DFT results

Compound & Space group & Method & Remark & Result & measured \\
\hline
Bi$_2$Te$_2$S & R-3m, rhombohedral & Boltzmann equation in r2SCAN+rVV10 & relaxed again to a volume 8% larger than its try's & fractional contribution of intermode tunnelling to κ$_{ph}$ at T = 300 K from the phonon Boltzmann equation in r2SCAN 4.77 %; ratio of maximum to minimum directional lattice thermal conductivity at 300 K from the Boltzmann transport equation with the r2SCAN functional 3.97; lattice thermal conductivity along the least conductive direction at 300 K (BTE, r2SCAN) 0.73 W m-1 K-1; average phonon linewidth-to-frequency ratio at 300 K from the Boltzmann transport equation with r2SCAN 2.74 %; average lattice thermal conductivity at 300 K from the Boltzmann transport equation with r2SCAN 2.16 W m-1 K-1 & - \\
La2GeS & I41/amd & Boltzmann equation in r2SCAN & - & fractional contribution of intermode tunnelling to κ$_{ph}$ at T = 300 K from the phonon Boltzmann equation in r2SCAN 1.45 %; average phonon linewidth-to-frequency ratio at 300 K from the Boltzmann transport equation with r2SCAN 0.83 % & - \\
zinc blende AlP & - & Boltzmann equation in r2SCAN & - & fractional contribution of intermode tunnelling to κ$_{ph}$ at T = 300 K from the phonon Boltzmann equation in r2SCAN 0.43 %; ratio of maximum to minimum directional lattice thermal conductivity at 300 K from the Boltzmann transport equation with the r2SCAN functional 1.00; lattice thermal conductivity along the least conductive direction at 300 K (BTE, r2SCAN) 106.58 W m-1 K-1; average phonon linewidth-to-frequency ratio at 300 K from the Boltzmann transport equation with r2SCAN 0.28 %; Tr(κ$_L$)/3 (r2SCAN, T = 300 K) 106.6 W m-1 K-1 & thermal conductivity 0.9 W/(cm K) (zincblende) \\
BaTe$_3$ & P-42$_1$m, tetragonal & Boltzmann equation in r2SCAN & - & fractional contribution of intermode tunnelling to κ$_{ph}$ at T = 300 K from the phonon Boltzmann equation in r2SCAN 13.26 %; ratio of maximum to minimum directional lattice thermal conductivity at 300 K from the Boltzmann transport equation with the r2SCAN functional 1.17; lattice thermal conductivity along the least conductive direction at 300 K (BTE, r2SCAN) 0.59 W m-1 K-1; average phonon linewidth-to-frequency ratio at 300 K from the Boltzmann transport equation with r2SCAN 3.63 %; Tr(κ$_L$)/3 (r2SCAN, T = 300 K) 0.60 W m-1 K-1 & - \\
MgTe & F-43m & Boltzmann equation in r2SCAN+rVV10 & - & fractional contribution of intermode tunnelling to κ$_{ph}$ at T = 300 K from the phonon Boltzmann equation in r2SCAN 0.73 %; ratio of maximum to minimum directional lattice thermal conductivity at 300 K from the Boltzmann transport equation with the r2SCAN functional 1.00; lattice thermal conductivity along the least conductive direction at 300 K (BTE, r2SCAN) 15.26 W m-1 K-1; average phonon linewidth-to-frequency ratio at 300 K from the Boltzmann transport equation with r2SCAN 0.83 %; average lattice thermal conductivity at 300 K from the Boltzmann transport equation with r2SCAN 15.26 W m-1 K-1; average lattice thermal conductivity at 300 K for a grain size of 20 nm (r2SCAN+rVV10) 2.94 W m-1 K-1 & - \\
RbScO2 & P63/mmc & Boltzmann equation in r2SCAN & - & fractional contribution of intermode tunnelling to κ$_{ph}$ at T = 300 K from the phonon Boltzmann equation in r2SCAN 2.00 %; ratio of maximum to minimum directional lattice thermal conductivity at 300 K from the Boltzmann transport equation with the r2SCAN functional 1.40; lattice thermal conductivity along the least conductive direction at 300 K (BTE, r2SCAN) 7.15 W m-1 K-1; average phonon linewidth-to-frequency ratio at 300 K from the Boltzmann transport equation with r2SCAN 2.40 %; average lattice thermal conductivity at 300 K from the Boltzmann transport equation with r2SCAN 9.05 W m-1 K-1; isotropically averaged lattice contribution to the thermal conductivity for a crystallite size of 20 nm at 300 K (DFT, r2SCAN) 4.4 W m-1 K-1 & - \\
MgGeP2 & I-42d & Boltzmann equation in r2SCAN+rVV10 & - & fractional contribution of intermode tunnelling to κ$_{ph}$ at T = 300 K from the phonon Boltzmann equation in r2SCAN 0.95 %; ratio of maximum to minimum directional lattice thermal conductivity at 300 K from the Boltzmann transport equation with the r2SCAN functional 1.15; lattice thermal conductivity along the least conductive direction at 300 K (BTE, r2SCAN) 21.71 W m-1 K-1; average phonon linewidth-to-frequency ratio at 300 K from the Boltzmann transport equation with r2SCAN 0.70 %; average lattice thermal conductivity at 300 K from the Boltzmann transport equation with r2SCAN 22.76 W m-1 K-1 & - \\
Tl$_2$SnO$_3$ & Pnma, orthorhombic & Boltzmann equation in r2SCAN & - & fractional contribution of intermode tunnelling to κ$_{ph}$ at T = 300 K from the phonon Boltzmann equation in r2SCAN 15.30 %; ratio of maximum to minimum directional lattice thermal conductivity at 300 K from the Boltzmann transport equation with the r2SCAN functional 7.08; lattice thermal conductivity along the least conductive direction at 300 K (BTE, r2SCAN) 0.45 W m-1 K-1; average phonon linewidth-to-frequency ratio at 300 K from the Boltzmann transport equation with r2SCAN 5.26 %; Tr(κ$_L$)/3 (r2SCAN, T = 300 K) 1.47 W m-1 K-1 & - \\
Ag$_2$InAlSe$_4$ & I-4, tetragonal & Boltzmann equation in r2SCAN & - & fractional contribution of intermode tunnelling to κ$_{ph}$ at T = 300 K from the phonon Boltzmann equation in r2SCAN 16.46 %; ratio of maximum to minimum directional lattice thermal conductivity at 300 K from the Boltzmann transport equation with the r2SCAN functional 1.17; lattice thermal conductivity along the least conductive direction at 300 K (BTE, r2SCAN) 0.58 W m-1 K-1; average phonon linewidth-to-frequency ratio at 300 K from the Boltzmann transport equation with r2SCAN 5.27 %; average lattice thermal conductivity at 300 K from the Boltzmann transport equation with r2SCAN 0.65 W m-1 K-1; isotropically averaged lattice contribution to the thermal conductivity for a crystallite size of 20 nm at 300 K (DFT, r2SCAN) 0.403 W m-1 K-1 & - \\
ferroelectric LiTaO$_3$ & R3c, rhombohedral & Boltzmann equation in r2SCAN & - & fractional contribution of intermode tunnelling to κ$_{ph}$ at T = 300 K from the phonon Boltzmann equation in r2SCAN 6.26 %; lattice thermal conductivity anisotropy κ$_{max}$/κ$_{min}$ at 300 K (r2SCAN) 1.39; lowest directional κ$_L$ at 300 K (r2SCAN) 5.95 W m-1 K-1; mean fractional phonon linewidth ⟨Γ/ω⟩ at T = 300 K from r²SCAN 2.6 %; average lattice thermal conductivity at 300 K from the Boltzmann transport equation with r2SCAN 6.73 W m-1 K-1 & thermal conductivity 4.2 W/(m K) (single crystal) \\
GaAs & - & Boltzmann equation in r2SCAN & - & fractional contribution of intermode tunnelling to κ$_{ph}$ at T = 300 K from the phonon Boltzmann equation in r2SCAN 0.00 %; ratio of maximum to minimum directional lattice thermal conductivity at 300 K from the Boltzmann transport equation with the r2SCAN functional 1.00; lattice thermal conductivity along the least conductive direction at 300 K (BTE, r2SCAN) 44.30 W m-1 K-1; average phonon linewidth-to-frequency ratio at 300 K from the Boltzmann transport equation with r2SCAN 0.50 %; Tr(κ$_L$)/3 (r2SCAN, T = 300 K) 44.3 W m-1 K-1 & thermal conductivity 44 W/(m K) (zincblende, 298 K) \\
ErAsSe & Pnma, orthorhombic & Boltzmann equation in r2SCAN+rVV10 & - & fractional contribution of intermode tunnelling to κ$_{ph}$ at T = 300 K from the phonon Boltzmann equation in r2SCAN 1.82 %; average phonon linewidth-to-frequency ratio at 300 K from the Boltzmann transport equation with r2SCAN 0.70 % & - \\
Ca$_2$HgCdSe$_4$ & I-42m, tetragonal & Boltzmann equation in r2SCAN+rVV10 & - & fractional contribution of intermode tunnelling to κ$_{ph}$ at T = 300 K from the phonon Boltzmann equation in r2SCAN 16.19 %; lattice thermal conductivity anisotropy κ$_{max}$/κ$_{min}$ at 300 K (dispersion-corrected r2SCAN) 1.93; κ$_{lat}$ along the lowest-conductivity axis (T = 300 K, r2SCAN+rVV10) 0.50 W m-1 K-1; mean fractional phonon linewidth ⟨Γ/ω⟩ at T = 300 K from vdW-corrected r²SCAN 4.5 %; average lattice thermal conductivity at 300 K from the Boltzmann transport equation with r2SCAN 0.81 W m-1 K-1 & - \\
CdZnSe$_2$ & P-4m2, tetragonal & Boltzmann equation in r2SCAN & - & fractional contribution of intermode tunnelling to κ$_{ph}$ at T = 300 K from the phonon Boltzmann equation in r2SCAN 1.32 %; ratio of maximum to minimum directional lattice thermal conductivity at 300 K from the Boltzmann transport equation with the r2SCAN functional 1.13; lattice thermal conductivity along the least conductive direction at 300 K (BTE, r2SCAN) 6.50 W m-1 K-1; average phonon linewidth-to-frequency ratio at 300 K from the Boltzmann transport equation with r2SCAN 1.83 %; average lattice thermal conductivity at 300 K from the Boltzmann transport equation with r2SCAN 7.05 W m-1 K-1; isotropically averaged lattice contribution to the thermal conductivity for a crystallite size of 20 nm at 300 K (DFT, r2SCAN) 1.96 W m-1 K-1 & - \\
P$_2$S$_3$ & P2$_1$/c, monoclinic & Boltzmann equation in r2SCAN+rVV10 & - & fractional contribution of intermode tunnelling to κ$_{ph}$ at T = 300 K from the phonon Boltzmann equation in r2SCAN 3.12 %; ratio of maximum to minimum directional lattice thermal conductivity at 300 K from the Boltzmann transport equation with the r2SCAN functional 10.01; κ$_{lat}$ along the lowest-conductivity axis (T = 300 K, r2SCAN+rVV10) 1.02 W m-1 K-1; mean fractional phonon linewidth ⟨Γ/ω⟩ at T = 300 K from vdW-corrected r²SCAN 1.0 %; average lattice thermal conductivity at 300 K from the Boltzmann transport equation with r2SCAN 5.12 W m-1 K-1 & - \\
CaNb$_2$O$_4$ & Pbcm, orthorhombic & Boltzmann equation in r2SCAN & - & fractional contribution of intermode tunnelling to κ$_{ph}$ at T = 300 K from the phonon Boltzmann equation in r2SCAN 1.34 %; ratio of maximum to minimum directional lattice thermal conductivity at 300 K from the Boltzmann transport equation with the r2SCAN functional 3.01; lattice thermal conductivity along the least conductive direction at 300 K (BTE, r2SCAN) 11.44 W m-1 K-1; average phonon linewidth-to-frequency ratio at 300 K from the Boltzmann transport equation with r2SCAN 0.55 %; Tr(κ$_L$)/3 (r2SCAN, T = 300 K) 25.95 W m-1 K-1 & - \\
Hg$_2$SnSiP$_4$ & I-4, tetragonal & Boltzmann equation in r2SCAN & - & fractional contribution of intermode tunnelling to κ$_{ph}$ at T = 300 K from the phonon Boltzmann equation in r2SCAN 2.84 %; ratio of maximum to minimum directional lattice thermal conductivity at 300 K from the Boltzmann transport equation with the r2SCAN functional 1.22; lattice thermal conductivity along the least conductive direction at 300 K (BTE, r2SCAN) 1.74 W m-1 K-1; average phonon linewidth-to-frequency ratio at 300 K from the Boltzmann transport equation with r2SCAN 1.41 %; Tr(κ$_L$)/3 (r2SCAN, T = 300 K) 2 W m-1 K-1 & - \\
Cu$_2$BeSiS$_4$ & I-42m, tetragonal & Boltzmann equation in r2SCAN & - & fractional contribution of intermode tunnelling to κ$_{ph}$ at T = 300 K from the phonon Boltzmann equation in r2SCAN 1.71 %; ratio of maximum to minimum directional lattice thermal conductivity at 300 K from the Boltzmann transport equation with the r2SCAN functional 1.14; lowest directional κ$_L$ at 300 K (r2SCAN) 9.20 W m-1 K-1; average phonon linewidth-to-frequency ratio at 300 K from the Boltzmann transport equation with r2SCAN 2.12 %; average lattice thermal conductivity at 300 K from the Boltzmann transport equation with r2SCAN 10.03 W m-1 K-1 & - \\
Mg$_2$SnSe$_4$ & Pnma, orthorhombic & Boltzmann equation in r2SCAN+rVV10 & - & fractional contribution of intermode tunnelling to κ$_{ph}$ at T = 300 K from the phonon Boltzmann equation in r2SCAN 9.73 %; ratio of maximum to minimum directional lattice thermal conductivity at 300 K from the Boltzmann transport equation with the r2SCAN functional 1.90; lattice thermal conductivity along the least conductive direction at 300 K (BTE, r2SCAN) 1.46 W m-1 K-1; average phonon linewidth-to-frequency ratio at 300 K from the Boltzmann transport equation with r2SCAN 2.95 %; average lattice thermal conductivity at 300 K from the Boltzmann transport equation with r2SCAN 2.17 W m-1 K-1; average lattice thermal conductivity at 300 K for a grain size of 20 nm (r2SCAN+rVV10) 0.954 W m-1 K-1 & - \\
PrSeBr & P21/c & Boltzmann equation in r2SCAN+rVV10 & - & fractional contribution of intermode tunnelling to κ$_{ph}$ at T = 300 K from the phonon Boltzmann equation in r2SCAN 12.00 %; lattice thermal conductivity anisotropy κ$_{max}$/κ$_{min}$ at 300 K (dispersion-corrected r2SCAN) 1.72; κ$_{lat}$ along the lowest-conductivity axis (T = 300 K, r2SCAN+rVV10) 0.93 W m-1 K-1; mean fractional phonon linewidth ⟨Γ/ω⟩ at T = 300 K from vdW-corrected r²SCAN 2.4 %; average lattice thermal conductivity at 300 K from the Boltzmann transport equation with r2SCAN 1.30 W m-1 K-1 & - \\
AgGa$_2$AsSe$_2$ & I-4m2, tetragonal & Boltzmann equation in r2SCAN+rVV10 & - & fractional contribution of intermode tunnelling to κ$_{ph}$ at T = 300 K from the phonon Boltzmann equation in r2SCAN 6.42 %; ratio of maximum to minimum directional lattice thermal conductivity at 300 K from the Boltzmann transport equation with the r2SCAN functional 2.91; lattice thermal conductivity along the least conductive direction at 300 K (BTE, r2SCAN) 0.77 W m-1 K-1; average phonon linewidth-to-frequency ratio at 300 K from the Boltzmann transport equation with r2SCAN 3.86 %; average lattice thermal conductivity at 300 K from the Boltzmann transport equation with r2SCAN 1.75 W m-1 K-1 & - \\
Ca$_6$GeO$_8$ & Fm-3m, cubic & Boltzmann equation in r2SCAN & - & fractional contribution of intermode tunnelling to κ$_{ph}$ at T = 300 K from the phonon Boltzmann equation in r2SCAN 6.08 %; ratio of maximum to minimum directional lattice thermal conductivity at 300 K from the Boltzmann transport equation with the r2SCAN functional 1.00; lattice thermal conductivity along the least conductive direction at 300 K (BTE, r2SCAN) 8.71 W m-1 K-1; average phonon linewidth-to-frequency ratio at 300 K from the Boltzmann transport equation with r2SCAN 1.93 %; Tr(κ$_L$)/3 (r2SCAN, T = 300 K) 8.71 W m-1 K-1 & - \\
MgB$_4$ & Pnma, orthorhombic & Boltzmann equation in r2SCAN & - & fractional contribution of intermode tunnelling to κ$_{ph}$ at T = 300 K from the phonon Boltzmann equation in r2SCAN 3.96 %; lattice thermal conductivity anisotropy κ$_{max}$/κ$_{min}$ at 300 K (r2SCAN) 1.4; lowest directional κ$_L$ at 300 K (r2SCAN) 12.25 W m-1 K-1; mean fractional phonon linewidth ⟨Γ/ω⟩ at T = 300 K from r²SCAN 1.1 %; average lattice thermal conductivity at 300 K from the Boltzmann transport equation with r2SCAN 14.08 W m-1 K-1 & - \\
Ca2V2O7 & P-1 & Boltzmann equation in r2SCAN+rVV10 & - & fractional contribution of intermode tunnelling to κ$_{ph}$ at T = 300 K from the phonon Boltzmann equation in r2SCAN 25.23 %; ratio of maximum to minimum directional lattice thermal conductivity at 300 K from the Boltzmann transport equation with the r2SCAN functional 1.58; κ$_{lat}$ along the lowest-conductivity axis (T = 300 K, r2SCAN+rVV10) 1.87 W m-1 K-1; average phonon linewidth-to-frequency ratio at 300 K from the Boltzmann transport equation with r2SCAN 3.42 %; average lattice thermal conductivity at 300 K from the Boltzmann transport equation with r2SCAN 2.32 W m-1 K-1 & - \\
scheelite SrWO$_4$ & - & Boltzmann equation in r2SCAN & - & fractional contribution of intermode tunnelling to κ$_{ph}$ at T = 300 K from the phonon Boltzmann equation in r2SCAN 8.04 %; ratio of maximum to minimum directional lattice thermal conductivity at 300 K from the Boltzmann transport equation with the r2SCAN functional 1.05; lowest directional κ$_L$ at 300 K (r2SCAN) 3.02 W m-1 K-1; average phonon linewidth-to-frequency ratio at 300 K from the Boltzmann transport equation with r2SCAN 2.24 %; average lattice thermal conductivity at 300 K from the Boltzmann transport equation with r2SCAN 3.12 W m-1 K-1 & thermal conductivity 3 W/(m K) (single crystal, 298 K) \\
Cd$_2$SnSiAs$_4$ & I-4, tetragonal & Boltzmann equation in r2SCAN+rVV10 & - & fractional contribution of intermode tunnelling to κ$_{ph}$ at T = 300 K from the phonon Boltzmann equation in r2SCAN 1.24 %; ratio of maximum to minimum directional lattice thermal conductivity at 300 K from the Boltzmann transport equation with the r2SCAN functional 1.10; lattice thermal conductivity along the least conductive direction at 300 K (BTE, r2SCAN) 5.59 W m-1 K-1; average phonon linewidth-to-frequency ratio at 300 K from the Boltzmann transport equation with r2SCAN 1.27 %; average lattice thermal conductivity at 300 K from the Boltzmann transport equation with r2SCAN 5.96 W m-1 K-1 & - \\
Si$_2$Se & Cmcm, orthorhombic & Boltzmann equation in r2SCAN+D4 & - & fractional contribution of intermode tunnelling to κ$_{ph}$ at T = 300 K from the phonon Boltzmann equation in r2SCAN 0.00 %; mean fractional phonon linewidth ⟨Γ/ω⟩ at T = 300 K from vdW-corrected r²SCAN 0.6 % & - \\
Pb$_3$GeO$_5$ & P2$_1$, monoclinic & Boltzmann equation in r2SCAN & - & fractional contribution of intermode tunnelling to κ$_{ph}$ at T = 300 K from the phonon Boltzmann equation in r2SCAN 33.63 %; lattice thermal conductivity anisotropy κ$_{max}$/κ$_{min}$ at 300 K (r2SCAN) 1.29; lowest directional κ$_L$ at 300 K (r2SCAN) 0.78 W m-1 K-1; mean fractional phonon linewidth ⟨Γ/ω⟩ at T = 300 K from r²SCAN 6.5 %; average lattice thermal conductivity at 300 K from the Boltzmann transport equation with r2SCAN 0.88 W m-1 K-1 & - \\
Gd2S3-type Sc$_2$O$_3$ & - & Boltzmann equation in r2SCAN & - & fractional contribution of intermode tunnelling to κ$_{ph}$ at T = 300 K from the phonon Boltzmann equation in r2SCAN 21.00 %; lattice thermal conductivity anisotropy κ$_{max}$/κ$_{min}$ at 300 K (r2SCAN) 2.71; lowest directional κ$_L$ at 300 K (r2SCAN) 2.36 W m-1 K-1; mean fractional phonon linewidth ⟨Γ/ω⟩ at T = 300 K from r²SCAN 3.5 %; average lattice thermal conductivity at 300 K from the Boltzmann transport equation with r2SCAN 4.14 W m-1 K-1 & Sc2O3 (cubic, Ia-3): thermal conductivity 18 W/(m K) \\
chalcopyrite CuAlTe$_2$ & - & Boltzmann equation in r2SCAN+rVV10 & - & fractional contribution of intermode tunnelling to κ$_{ph}$ at T = 300 K from the phonon Boltzmann equation in r2SCAN 1.00 %; ratio of maximum to minimum directional lattice thermal conductivity at 300 K from the Boltzmann transport equation with the r2SCAN functional 1.03; lattice thermal conductivity along the least conductive direction at 300 K (BTE, r2SCAN) 10.71 W m-1 K-1; average phonon linewidth-to-frequency ratio at 300 K from the Boltzmann transport equation with r2SCAN 0.95 %; average lattice thermal conductivity at 300 K from the Boltzmann transport equation with r2SCAN 10.94 W m-1 K-1 & thermal conductivity 5.6 W/(m K) (300 K, less the electrons' part) \\
HgZnTe2 & I-42d & Boltzmann equation in r2SCAN+rVV10 & - & fractional contribution of intermode tunnelling to κ$_{ph}$ at T = 300 K from the phonon Boltzmann equation in r2SCAN 8.14 %; ratio of maximum to minimum directional lattice thermal conductivity at 300 K from the Boltzmann transport equation with the r2SCAN functional 1.07; lattice thermal conductivity along the least conductive direction at 300 K (BTE, r2SCAN) 1.05 W m-1 K-1; average phonon linewidth-to-frequency ratio at 300 K from the Boltzmann transport equation with r2SCAN 4.10 %; average lattice thermal conductivity at 300 K from the Boltzmann transport equation with r2SCAN 1.07 W m-1 K-1 & - \\
SnWO$_4$ & Pnna, orthorhombic & Boltzmann equation in r2SCAN & - & fractional contribution of intermode tunnelling to κ$_{ph}$ at T = 300 K from the phonon Boltzmann equation in r2SCAN 33.00 %; ratio of maximum to minimum directional lattice thermal conductivity at 300 K from the Boltzmann transport equation with the r2SCAN functional 1.17; lattice thermal conductivity along the least conductive direction at 300 K (BTE, r2SCAN) 1.62 W m-1 K-1; average phonon linewidth-to-frequency ratio at 300 K from the Boltzmann transport equation with r2SCAN 6.80 %; average lattice thermal conductivity at 300 K from the Boltzmann transport equation with r2SCAN 1.72 W m-1 K-1 & - \\